| Formula | Space group | System | measured | Theory | Result |
|---|---|---|---|---|---|
| tetragonal HgZnSnS4 | I-4 | -3% uniaxial strain along [110] | - | HSE06@PBE | calculated direct band gap 2.109 eV |
| rhombohedral Pd3Cu3Sn2 | R-3m | at 8 GPa | - | revPBE | density of states within about 0.2 eV of the Fermi energy 0.291 states/eV per atom |
| hexagonal Ta5HfN6 | P-62m | - | - | rSCAN | density of states within about 0.4 eV of the Fermi energy 0.131 states/eV per atom |
| CsCl-type RuAl | - | -2.4% uniaxial strain along [110] | unstrained RuAl (Pm-3m): volume = 13.39 Å³/atom (diffraction) | r²SCAN | V/N 13.1 A^3/atom |
| γ-Li2BeSiO4 | - | -1.5% biaxial strain in the (001) plane, other dimensions held | - | SevenNet-0 (machine-learned potential) | strain energy 2.787 meV/atom; average in-plane stress (tensile positive) -3.275 GPa |
| B2 MgAg | Pm-3m | -1.5% biaxial strain in the (001) plane | - | GGA-PBE | lowest zone-centre optic mode frequency (negative when imaginary) 199.0 cm-1 |
| rock-salt ScS | Fm-3m | - | - | r²SCAN+SOC | density of states within about 0.2 eV of the Fermi energy 0.515 states/eV per atom; mean carrier speed at the Fermi energy 7.468 10⁵ m/s |
| trigonal Ge5Si7 | P3m1 | -1% uniaxial strain along [1-100] | - | GFN1-xTB (tight binding) | V/N 22.8 A^3/atom |
| rhombohedral ZnGeN2 | R3m | - | ZnGeN2 (Pna21): volume = 11.40 Å³/atom (diffraction) | PBEsol+D3(BJ) | V/N 11.4 A^3/atom |
| hexagonal DyFeNi4 | P-6m2 | - | - | GGA-PBEsol | E_f -0.24 eV atom⁻¹ |
| orthorhombic ordered Ge0.875Si0.125 | Amm2 | +6.75% shear strain between [001] and [100] | - | Tersoff (force field) | strain energy 21.23 meV/atom; shearing stress (τ) 4.483 GPa |
| rhombohedral ordered PbSe0.5Te0.5 | R-3m | - | - | GGA-PBE | V/N 33.1 A^3/atom |